Calculated properties

When unstrained LaCrO3 (Pnma) is measured, the density is 6770 kg/m³ (298 K, theoretical density from lattice constants). When unstrained LaCrO3 (R-3c) is measured, a = 5.53, c = 13.354 Å (diffraction). DFT (PBEsol) predicts that rhombohedral perovskite LaCrO3 (-0.75% axial strain in the [0001] direction) has a cell length a of 5.490 angstrom, a c of 13.02 angstrom, a crystal density of 7.003 g/cm³, an average nearest-neighbor distance ⟨d_NN⟩ of 2.042 angstrom, a shortest La nearest-neighbour distance of 2.417 angstrom and a distance from lanthanum to the furthest atom in its first coordination sphere of 2.707 angstrom.

PBE+D3(BJ) gives monoclinic SbVBr8 (P2, no. 3) (-3% isotropic strain within the (010) plane) a cell length a of 6.230 angstrom, a unit-cell parameter b of 7.851 angstrom, a c of 6.366 angstrom, a crystal density of 4.567 g/cm³, an average nearest-neighbor distance ⟨d_NN⟩ of 2.476 angstrom and a shortest V nearest-neighbour distance of 2.318 angstrom.